Computed values

## tetragonal SrTiO3 (I4/mcm), -2% biaxial strain in the (001) plane
LDA results
electron effective mass m*: 0.62 mₑ
measured: unstrained SrTiO3 (I4/mcm): electron mass 1.5 m_e (single crystal, quantum oscillations)

## W2Se3Te (P-6m2), P3m1 order with 15% unlike pairs
GLLB-SC results
electron effective mass m*: 0.43 mₑ